DFT results

According to DFT-HSE06, ordered Zn0.5Cd0.5Te in P-4m2, No. 115 (1:1 superlattice) has a calculated band-gap energy of 1.7 eV. According to HISS, ZrVW4 intermetallic in F-43m, No. 216 has a DOS within ~0.2 eV of EF of 0.390 states/eV per atom. At the DFT (LDA) level, NiAgZn5 intermetallic in P4/mmm, No. 123 shows a DOS within ~0.2 eV of EF of 0.362 states/eV per atom. At the DFT-PBEsol level, LaAlCO in R-3m, No. 166 (remark: without LO-TO splitting) shows a highest-frequency Γ mode without LO–TO splitting of 737 cm-1. According to HSE06+D3, Sn2SiS2Se4 in P3m1, No. 156 (at p = 2 GPa) has a calculated band-gap energy of 0.9 eV. According to BEEF-vdW, Ca3SiO in Imma, No. 74 (-3.6% uniaxial deformation along [010]) has an average volume per atom of 21 Å^3/atom. Experiment gives unstrained Ca3SiO (Pnma) a volume of 20.98 Å³/atom (diffraction). According to DFT-PBEsol, sodium beryllium arsenide (NaBeAs) in P-6m2, No. 187 (remark: doubtful) has a static relative permittivity of 12. According to DFT-HSE06, Ta3W intermetallic in P2/m, No. 10 has a calculated band-gap energy of 0.0 eV. At the DFT-r2SCAN level, ordered Ga0.5Al0.5P0.25As0.75 in Fmm2, No. 42 (ε_biax = +0.75% in the (001) plane) shows a unit-cell parameter a of 8.011 Å, a cell parameter along the b axis of 8.011 Å, a c-axis lattice parameter of 11.15 Å, a calculated density of 4.168 g cm⁻³, an average nearest-neighbor distance of 2.413 Å and a shortest P nearest-neighbour distance of 2.386 Å. At the MACE-MPA-0 (machine-learned potential) level, Ca8N2Bi2TeSe in Amm2 shows a bulk modulus B of 46 GPa. According to DFT-r2SCAN, WRh in Pmma (+1.2% biaxial strain in the (010) plane) (remark: without LO-TO splitting) has a highest-frequency Γ mode without LO–TO splitting of 206 cm-1. According to DFT-HSE06, beryllium manganese sulfide (BeMn3S4) in Cm, No. 8 has a calculated band-gap energy of 3.6 eV. According to HISS, ScIn3 intermetallic in Fm-3m, No. 225 has a calculated band-gap energy of 0.0 eV. According to DFT (LDA), Sc2InAlN4 in R-3m (remark: doubtful: it includes the strain energy of another functional's geometry) has an enthalpy of formation of -1.7 eV/atom. At the PBEsol+DMFT level, silver iron antimonide (AgFeSb) in P4/nmm, No. 129 shows a calculated band-gap energy of 0.0 eV. At the MS0 level, cesium sodium hafnium telluride (Cs2Na2HfTe4) in C222, No. 21 shows a calculated band-gap energy of 2.4 eV. At the DFT-PBEsol level, Ta3W5 intermetallic in Im-3m, No. 229 shows a calculated band-gap energy of 0.0 eV. At the DFT-HSE06 level, CdCl2 (cadmium(II) chloride) in P42/mnm, No. 136 shows a calculated band-gap energy of 3.9 eV. In the lab, CdCl2 (R-3m) shows a band gap of 6.4 eV (single crystal, near-normal-incidence reflectance). According to DFT-PBEsol, magnesium hafnium nitride (MgHf3N) in Pm-3m, No. 221 has a bulk modulus B of 146 GPa. According to SevenNet-l3i5+D3(BJ) (machine-learned potential), TeSe2 in C2 (+1.6% uniaxial strain along [010]) (remark: doubtful: it relaxed to a cell whose proportions differ from the given one's by over 8%; without LO-TO splitting) has a highest-frequency Γ mode without LO–TO splitting of 187 cm-1. At the DFT-PBEsol level, TiRhCo2 intermetallic in I4/mmm, No. 139 (at p = 4.5 GPa) (remark: without LO-TO splitting) shows a highest-frequency Γ mode without LO–TO splitting of 270 cm-1. At the DFT-PBEsol level, In4LaY intermetallic in F-43m, No. 216 shows an enthalpy of formation of -0.5 eV/atom. According to DFT-r2SCAN, Cu4SnPbSe6 in Cm has a d_avg (Se site to first-shell neighbours) of 2.483 Å. According to DFT-HSE06, ordered Al0.5In0.5P0.25As0.25Sb0.5 in Fmm2, No. 42 (-1% uniaxial deformation along [100]) has a maximum first-shell bond length around phosphorus of 2.584 Å and a mean transverse strain ε_trans of 0.253 %.